Simulation summary

Al2Ir2Fe2NiTi (space group P-4m2, no. 115) by mBEEF (remark: not the ground state; doubtful: it includes the strain energy of another functional's geometry) -> formation energy -0.56 eV/atom
SrRu2GeAs (space group Fmm2), Fmm2 order by r²SCAN -> formation energy -0.68 eV/atom
Ta2OsIr2NiZn2 (space group C222), C222 order by r²SCAN (remark: doubtful: it includes the strain energy of another functional's geometry) -> formation energy -0.43 eV/atom
MnSrCl4 (space group P2/m, no. 10) by r2SCAN+rVV10 -> formation energy -2.19 eV/atom
Cs2Ca2PAs (space group I-4m2) by HSE -> formation energy -0.91 eV/atom
CsAgO2 (space group Pmmm) by RPA@r2SCAN -> formation energy -0.67 eV/atom
NbW3Se8 (space group P-6m2, no. 187) by SG4 (remark: doubtful: it includes the strain energy of another functional's geometry) -> formation energy -0.67 eV/atom
Mn2Pt3Au3 (space group Pmmm) by HSE -> formation energy -0.48 eV/atom
AgAu2Pb (space group Cmc21) by HSE -> formation energy 0.01 eV/atom
ZrSi5CGe5 (space group P3m1) by r²SCAN -> formation energy 0.30 eV/atom
Al5Ni2RuCo2 (space group P4mm, no. 99) by SevenNet-l3i5 (machine-learned potential) -> formation energy -0.67 eV/atom
Zn2PbCs2S4 (space group C2/m, no. 12) by PET-OMat-S (machine-learned potential) -> formation energy -0.90 eV/atom
CrTiSr2O6 (space group P1, no. 1) by PBE+U -> formation energy -3.07 eV/atom
Nb6GaGe (space group Pm-3) by PET-MAD-S 1.6 (machine-learned potential) -> formation energy -0.30 eV/atom
Nb3Ga4 (space group Immm) by GGA-PBEsol -> formation energy -0.24 eV/atom
ordered InP0.5Sb0.5 (space group Pmc21, no. 26) by r²SCAN -> formation energy -0.27 eV/atom
In2Ru (space group Fddd, no. 70) by MACE-MPA-0 (machine-learned potential) -> formation energy 0.08 eV/atom
In12Ni3CuNb8 (space group R-3m, no. 166) by BEEF-vdW -> formation energy 0.18 eV/atom
Hg3AsCl3 (space group Pm, no. 6) by GAM -> formation energy -0.38 eV/atom
TiNiAl2 (space group P4/mmm) by r2SCAN+rVV10 (remark: doubtful: it includes the strain energy of another functional's geometry) -> formation energy -0.59 eV/atom
SiGe2C (space group P3m1, no. 156) by vdW-DF2 (remark: doubtful: it includes the strain energy of another functional's geometry) -> formation energy 0.96 eV/atom
PbInScI6 (space group P312, no. 149) by DFT-LDA (remark: doubtful: it includes the strain energy of another functional's geometry) -> formation energy -1.17 eV/atom
MoNbB2 (space group Amm2, no. 38) by r²SCAN -> formation energy -0.69 eV/atom
uranium monoantimonide (space group P63/mmc, no. 194), initially wurtzite by MS0 -> formation energy 0.48 eV/atom; vs experiment: USb (Fm-3m): formation enthalpy = -138.1 kJ/mol (298.15 K, National Bureau of Standards selected thermochemical value)